First-principles data

tetragonal diiron boride (space group I4/mcm) / DFT-PBEsol / spin moment per Fe atom 1.65 μ_B; vs experimental value: ordered moment = 1.9 μB (tetragonal CuAl2-type, for Fe)
FePS3 (iron phosphorus trisulfide) (space group C2/m), at the r2SCAN+rVV10 geometry / r²SCAN with its own U and V / spin moment per Fe atom 3.60 μ_B; vs experimental value: ordered moment = 4.52 μB (monoclinic layered, single crystal, for Fe, 2 K, single-crystal neutron diffraction)